DFT results

PET-MAD-S 1.6 (machine-learned potential) gives Ga2AlSb2P in Imm2 an arithmetic mean of the Voigt and Reuss shear moduli of 35.56 GPa, a Young's modulus (Voigt–Reuss–Hill average) of 88.77 GPa, a Poisson's ratio (Hill) of 0.248, an empirical-model Hv of 5.370 GPa, a vL (polycrystal) of 4.736 km/s and a transverse wave speed cT in a polycrystalline solid of 2.741 km/s.
TASK predicts that CHI3 in P6_3 (at 3 gigapascals) has an electron band mass of 0.72 m₀.
GGA-PBEsol predicts that SrCa2WN4 in Pmn2_1 has a cell volume per atom of 17.2 Å3/atom. In experiments on SrCa2WN4 (Pbca), the volume is 16.82 Å³/atom (diffraction).
r²SCAN+rVV10 predicts that Hf4MnPd3 in P4/mmm has an E_form of -0.51 eV per atom.
OFR2 predicts that La3TiAl2O9 in P-3m1 ((11-20) biaxial strain, ε = +3%) has a computed E_gap of 0.00 eV.
HSE06 gives In3AsSb2 in P-3m1 (-1.6% uniaxial strain along [0001]) an average DOS within approximately ±0.4 eV of the Fermi level of 0.427 states/eV per atom.
TASK predicts that CaCdPH in P6_3mc (+2% biaxial strain parallel to (0001), zero out-of-plane strain) has a hole effective mass (harmonic mean over directions) of 0.858 m₀.
GGA-PBEsol predicts that K2NaLaF6 in I4/m ((001) biaxial strain, ε = +0.75%) (remark: doubtful) has a hole effective mass (harmonic mean over directions) of 4.151 m₀.
HSE06 gives GaAlNSb in Pmc2_1 a computed E_gap of 0.00 eV.
rSCAN predicts that Sc6YGaN8 in C2 (remark: doubtful) has an electron band mass of 0.29 m₀.
HSE06 gives Cs2K2CdAsP in R3m a cell volume per atom of 42.8 Å3/atom.
HSE06 predicts that Ca2TiO4 in P4_122 has a density of 3.361 g/cm^3, a mean distance to the closest neighbouring atom of 2.036 Å, a unit-cell edge length a of 6.565 Å, a unit cell dimension c of 8.803 Å and a mean radius of the first coordination shell around the calcium site of 2.304 Å.
r²SCAN+D3(BJ) predicts that C6N6O3 in P2_1/c (at 6 gigapascals) (remark: without LO-TO splitting) has an ω_max(Γ) of 2354 cm⁻¹.
PET-OMat-S (machine-learned potential) gives Ti2Nb2RuAl7 in Imm2 an incompressibility of 130 GPa.
HISS predicts that LuPdAl in Pnma (uniaxial strain ∥ [001]: -1.5%) has an average DOS within approximately ±0.4 eV of the Fermi level of 0.321 states/eV per atom, an E(ε) − E(0) of 0.979 meV per atom and a tension-positive uniaxial stress of -1.233 GPa.
WC gives AgAlS2 in P3m1 (uniaxial strain ∥ [11-20]: -1%) an E(ε) − E(0) of 0.601 meV per atom and a tension-positive uniaxial stress of -1.079 GPa.